DFT results

hybrid DFT (HSE06) run on NaB6C (No. 38), +3% biaxial strain in the (001) plane finished: calculated smallest direct gap = 2.437 eV, hole effective mass m_h* harmonically averaged over directions = 0.418 m₀, strain energy = 19.87 meV/atom, average in-plane normal stress (+ tensile, − compressive) = 12.78 GPa
hybrid DFT (HSE06) run on BeCd2Te2Se (Cm) finished: calculated smallest direct gap = 1.645 eV
r2SCAN0 run on CsNa2As (No. 225) finished: calculated smallest direct gap = 2.324 eV
hybrid DFT (HSE06) run on Ag2ZnSiSTe3 (No. 8) finished: calculated smallest direct gap = 1.089 eV
hybrid DFT (HSE06) run on double perovskite Ba2YSbO6 (Fm-3m), +6.75% shear strain between [110] and [001] finished: calculated smallest direct gap = 5.684 eV, strain energy = 16.01 meV/atom, shear stress component = 5.083 GPa
evGW0@r2SCAN run on LiTaS3 (No. 62) finished: calculated smallest direct gap = 1.383 eV
GW (G0W0 from PBE) run on LiNbO3-type lithium tantalate finished: calculated smallest direct gap = 5.303 eV [expt.: smallest direct gap = 4.9 eV (298 K)]
hybrid DFT (HSE06) run on Al6N5As (No. 146), +1% biaxial strain in the (0001) plane finished: calculated smallest direct gap = 3.108 eV, hole effective mass m_h* harmonically averaged over directions = 0.856 m₀, strain energy = 2.792 meV/atom, average in-plane normal stress (+ tensile, − compressive) = 3.761 GPa
hybrid DFT (HSE06) run on BaLu2PdO5 (No. 127), on the lattice of BaLa2PdO5 finished: calculated smallest direct gap = 3.701 eV, median optical transition energy E_med = 8.686 eV
DFT-PBEsol run on MgGeO3 (Pbca), -0.75% biaxial strain in the (001) plane finished: calculated smallest direct gap = 3.035 eV [expt.: unstrained MgGeO3 (Pbca): optical gap = 5.68 eV (polycrystal, 295 K, diffuse reflectance)]
DD-PBE0 run on Ag2SbOF5 (Imm2) finished: calculated smallest direct gap = 5.426 eV
rev-vdW-DF2 run on WCl6 (tungsten hexachloride) (No. 148) finished: calculated smallest direct gap = 1.587 eV
B3PW91 run on LaAlTiO5 (C2/c) finished: calculated smallest direct gap = 5.634 eV
DD-PBE0 run on SrPdF6 (R-3) finished: calculated smallest direct gap = 7.363 eV
HSE06+D3(BJ) run on Bi2SbGaS6 (No. 160) finished: calculated smallest direct gap = 1.145 eV
DFT (r2SCAN) run on Cs2La2TeSe3 (No. 156), +1% biaxial strain in the (11-20) plane finished: calculated smallest direct gap = 2.396 eV
GW (G0W0 from r2SCAN) run on Ge2Sn3ZnO6 (No. 99), at 2 GPa finished: calculated smallest direct gap = 1.757 eV
SOGGA11-X run on NiGeO2 (No. 1), at 2 GPa (remark: doubtful) finished: calculated smallest direct gap = 2.546 eV
GW (G0W0 from r2SCAN) run on GaAlPAs (No. 25), -3% biaxial strain in the (001) plane, other dimensions held finished: calculated smallest direct gap = 2.217 eV
WC run on Si2CN4 (No. 41), +1% uniaxial strain along [010] finished: calculated smallest direct gap = 4.266 eV
PBE0 run on B2AsSb (No. 39) finished: calculated smallest direct gap = 2.228 eV
GW (G0W0 from HSE06) run on SiGe3N4O2 (No. 1), +4.5% biaxial strain in the (001) plane, other dimensions held finished: calculated smallest direct gap = 5.109 eV
hybrid DFT (HSE06) run on SiGe7 (P-4m2), +1.5% uniaxial strain along [001] finished: calculated smallest direct gap = 0.960 eV
hybrid DFT (HSE06) run on In4AsSb3 (I-42m) finished: calculated smallest direct gap = 0.262 eV
GW (G0W0 from r2SCAN) run on La2Zr2SiO9 (No. 12) finished: calculated smallest direct gap = 5.989 eV
r2SCANh run on La4Sc3InO12 (No. 2) finished: calculated smallest direct gap = 5.810 eV
hybrid DFT (HSE06) run on Pb2SnZnS4 (Pm) finished: calculated smallest direct gap = 2.463 eV, median optical transition energy E_med = 5.365 eV
hybrid DFT (HSE06) run on Ba2SeH2 (No. 139), -0.8% uniaxial strain along [100] finished: calculated smallest direct gap = 2.964 eV, strain energy = 0.400 meV/atom, longitudinal stress in uniaxial tension (+) or compression (−) = -0.589 GPa
r2SCAN0 run on SiGe (P63mc) finished: calculated smallest direct gap = 2.397 eV
DFT (LDA) run on C2H12N12O4 (No. 15), at 2 GPa finished: calculated smallest direct gap = 1.866 eV
HSE06+D3(BJ) run on NbNO2F6 (No. 12), at 0.5 GPa finished: calculated smallest direct gap = 6.017 eV
DFT-PBEsol run on K5CuAs2 (No. 166) finished: calculated smallest direct gap = 0.866 eV